Crystal  Space group  Method  Static dielectric constant  observed
SnHf3O8  P1  r2SCANh  17.4  SnHf3O8 (alloy, Pbcn): static permittivity = 13 (dielectric measurement)
AlCa2SrN3  P21/c  DFT (r2SCAN)  18.5  -
AsTeS2  P1  r2SCAN+D4  7.3  -
CdNa2GeO4  I-4  DFT (r2SCAN)  6.5  -
In2TiO5 (indium titanate)  Pnma  DFT (r2SCAN)  22.9  -
TiY2O5  Pnma  DFT (r2SCAN)  28.4  -
LuWO4  P2/c  r2SCAN+U+rVV10, with HSE06's ε∞  17.3  -
gamma-CoV2O6  P-1  r2SCAN+U, with HSE06's ε∞  15.1  -
Ta3Ba2RbO10  P4/mmm  r2SCANh  28.0  -
Al2Si2O7  C2/c  DFT (r2SCAN)  6.3  -
VBa2O4  P21/c  r2SCAN+U, with HSE06's ε∞  17.8  -
orthorhombic copper niobate  -  r2SCAN+U, with HSE06's ε∞  23.4  CuNb2O6 (phase not stated): static permittivity = 17.1 (ceramic, microwave frequency)